Rb3AsS4 (space group I-43m)
functional: HSE
computed direct band gap: 3.40 eV

Ag3AsS4 (space group Pmn21)
functional: HSE
computed band-gap energy: 1.72 eV

Ga2CoO4 (space group Fd-3m)
functional: r²SCAN
net magnetization: 0.00 μB per atom

Cs5AgO2Te (space group P4/mmm)
functional: the RPA on the volume (on r²SCAN's orbitals)
V0 (RPA): 38.47 Å^3/atom

chalcopyrite MgSiAs2 (space group I-42d), start: r²SCAN
functional: G0W0 from r²SCAN
lowest direct r2SCAN+G0W0 bandgap: 2.09 eV
lowest direct bandgap relative to the fundamental bandgap (one-shot GW from r2SCAN): 0.00 eV
expt.: band gap = 1.83 eV

PdHfH (space group Cmcm)
functional: the RPA on the volume (on r²SCAN's orbitals)
V0 (RPA): 12.48 Å^3/atom

CoFeCe (space group Imma)
functional: r²SCAN
maximum local moment m_max: 2.61 μB
μ_0M_s: 0.52 T
magnitude of the spin polarisation of the Fermi-level density of states: 56 %

Ca2CrNbO6 (space group P21/c), start: r²SCAN
functional: spin-polarised G0W0 from r²SCAN (with r²SCAN+U's spin-orbit coupling added)
G0W0 quasiparticle band gap including spin-orbit coupling (r2SCAN starting point): 2.99 eV
splitting between majority- and minority-spin CBMs in r²SCAN-based G0W0 with spin-orbit interaction: 0.00 eV
r2SCAN+G0W0+SOC separation between the conduction band edge and the lowest unoccupied d state: 0.00 eV